First-principles data

Formula	Symmetry	Case	Method	Remark	Conduction band minimum below the vacuum level [eV]	experiment
cubic zinc sulphide	-	(110) face, 7.6 Å film	HSE06	-	3.0	electron affinity = 3.8 eV ((110) face, photoemission ionisation energy minus band gap)
high-temperature clinoenstatite (magnesium metasilicate)	C2/c	(001) face, 9.9 Å film	PBE	-	3.2	-
Sn<sub>3</sub>PbO<sub>4</sub>	-	two-dimensional (2D) nanosheet	PBEsol	doubtful	2.0	-
GaAlAs2	R3m	(11-20) surface, 8.0 Å film	BLYP	-	3.6	-
Ga2PSb	P3m1	(11-20) surface, 8.3 Å film	PBE	-	3.9	-
BN (boron nitride)	-	(110)-oriented film, about 9 Å thick, with Al for the outermost B	MS2	-	2.5	-
corundum-type gallium(III) oxide	-	(0001) face, 9.1 Å film	PBEsol+D3(BJ)	-	4.5	Ga2O3 (C2/m): electron affinity = 4 eV
In3As2Sb	P3m1	(11-20) surface, 4.4 Å film	HSE06	-	3.4	-
LiAlH<sub>4</sub> (lithium aluminium hydride)	P-43m	(110) face, 11.3 Å film	AM05	-	3.2	-
Ge<sub>2</sub>SiN<sub>4</sub>	P2<sub>1</sub>/m	(010) face, 7.6 Å film	PBE	-	5.0	-
fluorite cadmium fluoride	-	(111) face, 15.9 Å film	revPBE+D3(BJ)	-	5.0	CdF2 (fluorite, Fm-3m): electron affinity = 4 eV (single crystal, photoemission yield)
wurtzite boron phosphide	-	(10-10) face, 16.5 Å film	PBEsol	-	4.5	-